DFT results

Calculations on NaMnSb (Pnma) with r2SCAN+rVV10 yield a volume of 24 Å³ per atom.

With DD-r2SCANH with spin-orbit coupling, we obtain for Sr₂SbI (No. 194) a computed band gap of 2.1 eV.

Calculations on ThHf2N2 (R-3m) with r2SCAN yield a density of 12.66 g/cm³, an energy above competing phases of 93 meV/atom, a cohesive energy of 7.09 eV/atom and a states at Fermi level of 0.61 per eV per atom.

With r2SCAN, we obtain for niobium vanadium silicide (Nb₄VSi₃) (No. 140) a volume of 15 Å³ per atom.

Calculations on BaSO₄ (No. 88) with PBE yield a density of 4.32 g/cm³, an energy above competing phases of 41 meV/atom and a cohesive energy of 5.10 eV/atom. Experimentally, BaSO4 (Pnma) has a cohesive energy of 2929 kJ/mol (298 K, standard enthalpy of atomisation). Experimentally, BaSO4 (barite, Pnma) has a density of 4.5 g/cm³ (pure).

Calculations on V2O3(OH) (Pm) with r2SCAN+rVV10 yield a volume of 9 Å³ per atom.

With r2SCAN, we obtain for PdBi (R3) a volume of 22 Å³ per atom. In the lab, PdBi (P63/mmc) shows a volume of 22.04 Å³/atom (diffraction).

Calculations on magnesium tin sulfide (Mg₂SnS₄) (No. 62) with r2SCAN yield a net moment of 0.0 μB per atom.